MnTe (Fm-3m), non-spin-polarized by DFT (PBE) → mean atomic volume 19.1 Å3/atom; vs expt.: MnTe (P63/mmc): volume = 24.89 Å³/atom (diffraction)
GeSi2N4 (Pm), +1% uniaxial strain along [100] by PET-OMAD-S (machine-learned potential) → mean atomic volume 11.1 Å3/atom
Ga6P3As2Sb (P3m1) by DFT (PBE) → mean atomic volume 23.2 Å3/atom
LuBiTi2O6 (P4/mmm) by DFT-LDA → mean atomic volume 11.4 Å3/atom
ordered NiSi0.25Ge0.75 (Pmn21), +3% uniaxial strain parallel to [001] by DFT (PBEsol) → mean atomic volume 12.9 Å3/atom
bcc Mo, P = 6 GPa by CHGNet 0.3.0 (machine-learned potential) → mean atomic volume 15.6 Å3/atom; vs expt.: Mo (Im-3m) at ambient pressure: volume = 15.59 Å³/atom (diffraction)
ordered Cd0.5Zn0.5O (P-4m2) by SevenNet-l3i5 (machine-learned potential) → mean atomic volume 14.6 Å3/atom
Mg6CdZnO8 (P2/m), +1.5% biaxial strain in the (010) plane by r2SCAN meta-GGA → mean atomic volume 10.0 Å3/atom
InAl2Bi3 (P3m1) by revPBE+D3 → mean atomic volume 34.8 Å3/atom
NbSnS2 (P63/mmc), P = 1.5 GPa by PET-OMAD-S (machine-learned potential) → mean atomic volume 20.0 Å3/atom; vs expt.: NbSnS2 (P63/mmc) at ambient pressure: volume = 20.78 Å³/atom (diffraction)
CoNi4Si10 (I4/mmm), +2% isotropic strain within the (001) plane by GFN1-xTB (tight binding) → mean atomic volume 14.7 Å3/atom
Hf2GeSiS2 (P-4m2) by PET-OMat-S (machine-learned potential) → mean atomic volume 17.1 Å3/atom
GeMo3C3Sn (P3m1), P = 5 GPa by DFT (PBE) → mean atomic volume 15.1 Å3/atom
rhombohedral B13N2, P = 4 GPa by PET-MAD-S 1.6 (machine-learned potential) → mean atomic volume 7.0 Å3/atom; vs expt.: B13N2 (R-3m) at ambient pressure: volume = 7.00 Å³/atom (297 K, diffraction)
Ta4NbWCN5 (Pm) by SevenNet-0 (machine-learned potential) → mean atomic volume 11.4 Å3/atom
NaLaSn2S6 (P4/mmm) by WC → mean atomic volume 25.0 Å3/atom
GaTaCGe (R3m) by DFT (PBE) → mean atomic volume 17.3 Å3/atom
TiSiC2 (P3m1), +1.5% isotropic strain within the (0001) plane by r2SCAN meta-GGA → mean atomic volume 12.0 Å3/atom
GaAlSe3 (Cm) by MACE-MPA-0 (machine-learned potential) → mean atomic volume 23.2 Å3/atom
CsRbAg4I6 (Amm2), -1.2% uniaxial strain parallel to [010] by DFT (PBEsol) → mean atomic volume 37.7 Å3/atom
BaFe4Sb12 (Im-3) by DFT (PBE) → mean atomic volume 23.2 Å3/atom
La2FeAlO6 (P4/mmm), P = 4 GPa by DFT (PBEsol) → mean atomic volume 10.7 Å3/atom
TiSi2GeO8 (P-1) by DFT (PBEsol) → mean atomic volume 8.9 Å3/atom
NbO2 (I41/amd), P = 9 GPa by PET-OMAD-S (machine-learned potential) → mean atomic volume 11.2 Å3/atom; vs expt.: NbO2 (I41/a) at ambient pressure: volume = 11.72 Å³/atom (diffraction)